Calculated properties

TiCoRhSi (Cmmm); PBEsol; volume: 12 Å³ per atom
Al$_{3}$Y$_{3}$AgCuCd (P-6, no. 174); PBEsol; volume: 20 Å³ per atom
BaZn$_{2}$Si (R3m, no. 160); r2SCAN; volume: 24 Å³ per atom
ordered GaTe$_{0.5}$S$_{0.5}$ (P4/mmm, no. 123); PET-OMAD-S (machine-learned potential); volume: 21 Å³ per atom
MnRhCu$_{6}$ (Fmmm, no. 69); MACE-MPA-0 (machine-learned potential); volume: 13 Å³ per atom
SnCd5S2Se4 (C2/m); PBEsol; volume: 22 Å³ per atom
LuCo$_{2}$As$_{2}$ (I4/mmm, no. 139); SevenNet-l3i5 (machine-learned potential); volume: 16 Å³ per atom
C$_{6}$H$_{6}$S$_{6}$ (P2$_{1}$/c, no. 14); r2SCAN+D3(BJ); volume: 13 Å³ per atom [experiment: volume = 13.81 Å³/atom (293 K, diffraction)]
VWZr2C4 (R-3m); PBEsol; volume: 11 Å³ per atom
Bi$_{9}$Se$_{4}$S$_{2}$ (P-1, no. 2); r2SCAN; volume: 31 Å³ per atom
Na$_{4}$AuI$_{2}$Cl (P-1, no. 2); PET-MAD-S 1.6 (machine-learned potential); volume: 29 Å³ per atom
CsVN$_{2}$ (Fd-3m, no. 227), +0.5% uniaxial strain along [110]; PBEsol; volume: 18 Å³ per atom
LaGa$_{2}$ (Fd-3m, no. 227); mBEEF; volume: 21 Å³ per atom [experiment: LaGa2 (P6/mmm): volume = 23.79 Å³/atom (diffraction)]
BaAlInPo$_{4}$ (P4$_{2}$22, no. 93); PET-MAD-S 1.6 (machine-learned potential); volume: 40 Å³ per atom
Y$_{2}$Co$_{5}$As$_{2}$ (P4/mmm, no. 123); PET-OMat-S (machine-learned potential); volume: 15 Å³ per atom
Sn5SiGe6 (P3m1), -3% biaxial strain in the (0001) plane; GFN1-xTB (tight binding); volume: 26 Å³ per atom
InAl3BN5 (R3m); HSE06; volume: 10 Å³ per atom
Ti$_{2}$CoAg (I4/mmm, no. 139); PET-OMat-S (machine-learned potential); volume: 15 Å³ per atom
RbMgBiCl$_{6}$ (P312, no. 149), at 4.5 GPa; LDA; volume: 25 Å³ per atom
BaGe$_{3}$O$_{4}$ (P-62c, no. 190), +0.8% biaxial strain in the (10-10) plane; r2SCAN; volume: 17 Å³ per atom
AlBN$_{2}$ (P3m1, no. 156); WC; volume: 8 Å³ per atom
carbon dioxide (CO$_{2}$) (P4$_{2}$/mnm, no. 136); rVV10 (remark: doubtful: two programs disagree under rVV10); volume: 14 Å³ per atom [experiment: CO2 (Pa-3): volume = 14.82 Å³/atom (150 K, diffraction)]
ZrAgZn (P-62m); LDA; volume: 17 Å³ per atom
AuAlSnSe$_{4}$ (I-4, no. 82); HISS; volume: 27 Å³ per atom